Calculated properties

## PNO in No. 9
GW (G0W0@r²SCAN) results
theoretical minimum direct band gap: 8.367 eV

## Sc₂Zn₄AlGa₃ in No. 21
optB88-vdW results
remark: doubtful: it includes the strain energy of another functional's geometry
formation energy from the elements: -0.3 eV atom⁻¹

## Ca₃AuN in No. 221, under uniaxial strain of +2.4% in the [001] direction
DFT (PBEsol) results
DOS near EF (about ±0.2 eV): 0.513 states/eV per atom
strain energy Es: 3.980 meV/atom
uniaxial stress (+ tensile, − compressive): 2.333 GPa

## Ga₂AlN₂As in No. 156, at 2 gigapascals
DFT (PBEsol) results
DOS near EF (about ±0.4 eV): 0.141 states/eV per atom

## Sr₃InO in No. 221, -1% biaxial strain parallel to (001)
DFT (r2SCAN) results
volume per atom: 28 Å³ per atom

## SrZn₂AlSi in No. 107
DFT (r2SCAN) results
bulk resistivity at room temperature: 16 μΩ cm

## NbNi₂Al₃ in No. 123
r²SCAN+rVV10 results
volume per atom: 13 Å³ per atom

## BiSbTe₅ in No. 8
r²SCAN+D3(BJ) results
CBM effective mass: 0.18 m_e

## Zr₂Sn₂PtS₁₀ in No. 164, at 1 gigapascals
r²SCAN+D3(BJ) results
ΔV/V: -2.905 %

## YSeI in No. 59, -1% biaxial strain parallel to (001)
r²SCAN+D3(BJ) results
volume per atom: 35 Å³ per atom

## Y₂HfAs₃ in No. 164, lattice fixed to that of Y₂HfP₃
r²SCAN+SOC results
theoretical energy gap: 0.0 eV

## BiVO₄ in No. 12
DFT (PBEsol) results
remark: without LO-TO splitting
highest optical phonon frequency at Γ: 897 cm^-1
expt.: BiVO4 (C2/c): highest zone-centre phonon = 831 cm⁻¹ (295 K, Raman scattering)

## V₂TiSiC₄ in No. 156, under uniaxial strain of +2.25% in the [0001] direction
hybrid DFT (HSE06) results
theoretical energy gap: 0.0 eV

## ScZrN2 in P4/mmm, -1.5% uniaxial strain along [110], other dimensions held
DFT (r2SCAN) results
lowest Γ-point phonon frequency excluding acoustic modes (imaginary reported as negative): 243.6 cm^-1

## W₃Pt₆Co₂Cu in No. 65
DFT (r2SCAN) results
magnetization M: 0.4 μB/atom

## Pd₂AuZn₃ in No. 123, +0.5% biaxial strain parallel to (001)
hybrid DFT (HSE06) results
volume per atom: 15 Å³ per atom

## SrZn in No. 166
DFT (PBEsol) results
ρ0λ within the basal plane: 18.54 10⁻¹⁶ Ω m²
ρ0λ along c: 20.38 10⁻¹⁶ Ω m²

## ZrTi2TaGe2 in P4mm
PET-OMat-S (machine-learned potential) results
lowest Γ-point phonon frequency excluding acoustic modes (imaginary reported as negative): 100.0 cm^-1

## Ba₂SrLa₃Ca₆ in No. 107, -1.5% biaxial strain parallel to (110)
hybrid DFT (HSE06) results
theoretical energy gap: 0.0 eV

## fluorite-type Al₂Cu in No. 225
PET-OMAD-S (machine-learned potential) results
volume per atom: 16 Å³ per atom
expt.: Al2Cu (I4/mcm): volume = 14.96 Å³/atom (diffraction)

## ordered Hf₀.₅Zr₀.₅Au in No. 99
MACE-MPA-0 (machine-learned potential) results
Hill-averaged shear modulus GH: 56.20 GPa
Young's modulus E in the Hill approximation: 149.3 GPa
second-order elastic constant C11: 177.2 GPa
second-order elastic constant C12: 129.7 GPa
second-order elastic constant C13: 120.0 GPa
second-order elastic constant C33: 216.4 GPa

## Ga₃AlP₂Sb₂ in No. 156, +2% uniaxial deformation along [112̄0], cell otherwise fixed
PET-OMat-S (machine-learned potential) results
lowest Γ-point phonon frequency excluding acoustic modes (imaginary reported as negative): 39.28 cm^-1

## Mo₅Ru₃ in No. 123
MACE-MPA-0 (machine-learned potential) results
volume per atom: 15 Å³ per atom

## SrRu₂GeAs in No. 107, +1% biaxial strain parallel to (001)
SCAN results
DOS near EF (about ±0.2 eV): 0.485 states/eV per atom

## Cs4RbCuO2Se in P4/mmm
DFT-LDA results
remark: doubtful
average ε∞: 3.708
polarization-averaged long-wavelength refractive index: 1.926

## Zr3O in R-3c
hybrid DFT (HSE06) results
formation energy from the elements: -1.5 eV atom⁻¹

## KNa₂CuO₂ in No. 139
DFT (r2SCAN) results
formation energy from the elements: -1.2 eV atom⁻¹

## CdZn3S4 in Amm2, +1.6% biaxial strain in the (001) plane
DFT (r2SCAN) results
maximum distance from Cd to its first-shell neighbors: 2.506 Å
εzz (z normal to the (001) plane): -2.065 %

## VNi₅ in No. 12, under uniaxial strain of +1.5% in the [001] direction
DFT (PBEsol) results
lowest Γ-point phonon frequency excluding acoustic modes (imaginary reported as negative): 183.0 cm^-1

## Cd₆S₅Te in No. 8
Stillinger-Weber (force field) results
lowest Γ-point phonon frequency excluding acoustic modes (imaginary reported as negative): 64.63 cm^-1

## LaCoNiAs₂ in No. 119, under uniaxial strain of -2% in the [001] direction
DFT (PBEsol) results
volume per atom: 17 Å³ per atom

## Y2CuZnP2O2 in P-4m2, on the lattice of Y2CuZnAs2O2
DFT (PBEsol) results
DOS near EF (about ±0.2 eV): 0.208 states/eV per atom